How well do first-principles methods describe La2Zn17 (R-3m)?

Formation energy. Calculations give -0.272 eV/atom with SevenNet-0 (machine-learned potential), -0.298 eV/atom with DFT (r2SCAN), -0.269 eV/atom with DFT-PBEsol, -0.266 eV/atom with DFT-PBE and -0.267 eV/atom with PET-OMat-S (machine-learned potential). Measurements give -473.2 kJ/mol, or -0.2581 eV/atom (formation enthalpy, powder, 298 K, solution calorimetry in liquid tin) and -473 kJ/mol, or -0.258 eV per atom (formation enthalpy, give or take 0.036, at 298 K, by solution calorimetry in tin).

Volume. Calculations give 16.95 Å³/atom with PET-OMat-S (machine-learned potential), 16.84 Å³/atom with MACE-MPA-0 (machine-learned potential), 16.28 Å³/atom with DFT (r2SCAN), 16.89 Å³/atom with DFT-PBE, 15.92 Å³/atom with DFT-PBEsol and 16.98 Å³/atom with SevenNet-0 (machine-learned potential). Measurements give 16.89 Å³/atom (diffraction).

Lattice constant c. Calculations give 13.16 Å with DFT (r2SCAN), 13.34 Å with DFT-PBE and 13.07 Å with DFT-PBEsol. Measurements give 13.334 Å (diffraction).

Lattice constant a. Calculations give 8.955 Å with DFT-PBEsol, 9.023 Å with DFT (r2SCAN) and 9.139 Å with DFT-PBE. Measurements give 9.132 Å (diffraction).